DFT results

[DFT (r2SCAN)] BaPtZn3 intermetallic [Pm-3m, No. 221]: atomic volume = 23.4 Å^3/atom
[hybrid DFT (HSE06)] Ta2Li2SeTe3 [P3m1, No. 156]: atomic volume = 21.1 Å^3/atom
[MACE-MPA-0 (machine-learned potential)] PdSiP2 [Ima2, No. 46]: atomic volume = 18.5 Å^3/atom
[DFT (r2SCAN)] cesium yttrium thallium telluride (CsY2TlTe4) [P-6m2, No. 187]: atomic volume = 37.4 Å^3/atom
[DFT (PBEsol)] ordered ZnS0.5Te0.5 [I-42d, No. 122]: atomic volume = 23.2 Å^3/atom
[DFT (r2SCAN)] yttrium gallium aluminum nitride (Y2GaAlN4) [C2/m, No. 12], -1% uniaxial strain along [010]: atomic volume = 11.7 Å^3/atom
[DFT (PBEsol)] CuGeSiP3 [Cm]: atomic volume = 18.4 Å^3/atom
[DFT (PBEsol)] Ir3Fe3Pd intermetallic [Cmcm, No. 63]: atomic volume = 13.0 Å^3/atom
[DFT (PBEsol)] Sc5Ge3 [P63/mcm], -1.5% biaxial strain in the (0001) plane: atomic volume = 19.1 Å^3/atom
[DFT (PBEsol)] La6InGa [P-6m2], at 2 GPa: atomic volume = 28.3 Å^3/atom
[PET-OMat-S+D3(BJ) (machine-learned potential)] Mo3S4Se2 [Cm, No. 8], -1.5% biaxial strain in the (001) plane: atomic volume = 17.8 Å^3/atom
[BLYP] PdCu intermetallic [R-3m, No. 166], at 3 GPa: atomic volume = 14.3 Å^3/atom; vs measured: PdCu (Pm-3m) at ambient pressure: volume = 13.34 Å³/atom (diffraction)